Computed values

ferroelectric LiTaO3
functional: HSE06@PBE
computed maximum bandgap in the neighbourhood of the Fermi energy: 5.780 eV
computed electronic gap between occupied and empty levels: 5.780 eV
experiment: band gap = 4.8 eV (powder, UV-vis diffuse reflectance)

ordered Mg0.75Zn0.25O [No. 12], neutral vacancy on the Zn sublattice (V_Zn), 32-atom cell, μ_i = μ_i(pure element)
functional: PET-OMat-S+D3(BJ) (machine-learned potential)
ΔE_f: 5.33 eV

NiAl3 [C2/m]
functional: DFT-PBE
unit-cell edge length a: 4.947 Å
cell parameter along the b axis: 2.865 Å
c-axis lattice parameter: 8.386 Å
D_calc: 3.980 g/cm^3
average nearest-neighbor distance: 2.554 Å
average distance from Al to its 3 nearest neighbors: 2.583 Å
experiment: NiAl3 (ε, Pnma): density = 3.95 g/cm³

SrCaHfGeO6 [No. 216]
functional: MACE-MPA-0 (machine-learned potential)
remark: doubtful: the cell and its end members may not have kept one structure
enthalpy of mixing ΔH_mix from the Fm-3m end members Sr2HfGeO6 and Ca2HfGeO6: 1.054 meV/atom

manganese platinum nickel antimonide (Mn3PtNi2Sb3) [No. 156], neutral O in an interstitial position (O_i), 36-atom cell, μ_i = μ_i(pure element)
functional: r2SCAN+rVV10
remark: doubtful: it includes the strain energy of another functional's geometry
ΔE_f: 0.21 eV

hafnium indium nitride (Hf3InN4) [No. 221], Sn on the In site (Sn_In), substitution level 1/4
functional: DFT-PBEsol
substitution energy E_sub: 0.91 eV

Ga2AlN3 [P3m1], (11-20) surface, 4.7 Å film
functional: DFT-PBEsol
electron affinity χ: 4.12 eV

Ba2LaNbO6 [C2/m]
functional: DFT-PBEsol
V/N: 15.9 Å^3/atom
experiment: volume = 16.10 Å³/atom (diffraction)

AsSbSeTe2 [No. 160], two-dimensional structure, 1L
functional: PW91
remark: doubtful
electron affinity χ: 4.03 eV

platinum germanide (PtGe2) [No. 58], (100)-oriented surface, thickness t = 8.6 Å
functional: rSCAN
remark: doubtful: it includes the strain energy of another functional's geometry
specific surface energy: 1.56 J/m^2

hafnium platinum nickel germanide (Hf2PtNiGe2) [No. 115], neutral vacancy on the Ni sublattice (V_Ni), supercell of 24 atoms
functional: DFT (r2SCAN)
mean radial displacement of the defect's first coordination shell (positive outward): -0.061 Å
maximum host-atom displacement: 0.168 Å

ordered Sn0.4Si0.6C [No. 156]
functional: DFT-PBEsol
computed maximum bandgap in the neighbourhood of the Fermi energy: 0.949 eV
computed electronic gap between occupied and empty levels: 0.949 eV

Al4PBi2Sb [No. 121]
functional: DFT-PBEsol
formation energy from the elements: -0.08 eV/atom

potassium phosphide (K3P) [No. 194], (0001)-oriented surface, thickness t = 20.3 Å
functional: DFT-PBE
E_vac − E_VBM: 2.11 eV

cubic CsMnF3
functional: DFT-PBEsol
computed maximum bandgap in the neighbourhood of the Fermi energy: 3.031 eV
computed electronic gap between occupied and empty levels: 3.031 eV

Fe2CoPd [P4/mmm]
functional: DFT-PBE
DOS within ~0.2 eV of E_F: 0.688 states/eV per atom
avg. Fermi velocity v_F: 3.476 10⁵ m/s
spin polarization near E_F: -58.16 %
highest spin magnetic moment among all atomic sites: 2.870 μB
G_Hill: 70.35 GPa
modulus of elasticity (Hill average): 185.2 GPa

Sn2S3Te [Imm2], (110) surface, 10.9 Å film
functional: revPBE+D3(BJ)
remark: doubtful: it includes the strain energy of another functional's geometry
specific surface energy: 0.50 J/m^2

zinc blende GaP [No. 216], (110)-oriented surface, thickness t = 15.4 Å
functional: RPBE
E_vac − E_VBM: 5.20 eV
experiment: ionisation energy = 6.01 eV ((110) face)

La2O2Se [No. 164], (11-20)-oriented surface, thickness t = 6.1 Å
functional: DFT-PBE
remark: doubtful: it includes the strain energy of another functional's geometry
specific surface energy: 0.82 J/m^2

GeSSe [No. 156], two-dimensional structure, 3 monolayers
functional: MACE-MPA-0+D3(BJ) (machine-learned potential)
cleavage energy: 0.49 J/m^2

tiemannite (HgSe), (110)-oriented surface, thickness t = 19.9 Å
functional: DFT-PBEsol
remark: doubtful: it includes the strain energy of another functional's geometry
specific surface energy: 0.20 J/m^2

ordered Sn0.5Si0.5C [No. 115]
functional: DFT (LDA)
V/N: 12.7 Å^3/atom

marcasite-type RuSb2 [No. 58], neutral N in an interstitial position (N_i), 24-atom host supercell, Ru-rich regime
functional: DFT-PBE
ΔE_f: 2.84 eV

zirconium telluride (ZrTe2) [No. 164], two-dimensional structure, 2 monolayers
functional: PBE+D3(BJ)
average nearest-neighbor distance: 2.885 Å
thickness between the outermost atoms: 10.25 Å
avg. interlayer spacing: 6.585 Å

zinc-blende ZnSe [F-43m], (110) surface, 12.0 Å film
functional: DFT-PBE
computed E_g (direct): 1.830 eV
experiment: bulk ZnSe (F-43m): band gap = 2.6 eV (0 K)

δ-TiH2 [Fm-3m], Mn substituting for Ti, 1 in 8
functional: DFT-PBEsol
DOS within ~0.4 eV of E_F: 0.406 states/eV per atom
spin polarization near E_F: -18.61 %
net spin magnetization integrated over the cell: 2.401 μB
highest spin magnetic moment among all atomic sites: 2.317 μB

intermetallic NaPtInPb [No. 216], (110)-oriented surface, thickness t = 9.7 Å
functional: DFT (LDA)
WF: 3.28 eV

ordered W0.5Mo0.5Si2 [No. 65], (010)-oriented surface, thickness t = 15.6 Å
functional: r2SCAN+rVV10
remark: doubtful: it includes the strain energy of another functional's geometry
specific surface energy: 2.87 J/m^2

manganese silicide (Mn3Si) [No. 225], neutral vacancy on the Mn sublattice (V_Mn) (next to 8 Mn), 32-atom host supercell, Mn-rich regime
functional: DFT-PBE
remark: doubtful: the cells may be in different spin or electronic states, so their differences needn't come from the stated change
ΔE_f: 2.37 eV

lead selenide (PbSe) [No. 139], neutral vacancy on the Se sublattice (V_Se), 32-atom supercell at +1% equibiaxial strain parallel to (001), Se-rich growth conditions
functional: optB88-vdW
remark: doubtful: it includes the strain energy of another functional's geometry
ΔE_f: 2.36 eV

Cd2Hg2SeTe3 [R3m], neutral Cd vacancy (next to 4 Te), 32-atom cell
functional: DFT (r2SCAN)
mean radial displacement of the defect's first coordination shell (positive outward): -0.240 Å
maximum host-atom displacement: 0.296 Å

InScNP [No. 160]
functional: PET-MAD-S 1.6+D3(BJ) (machine-learned potential)
formation energy from the elements: -0.86 eV/atom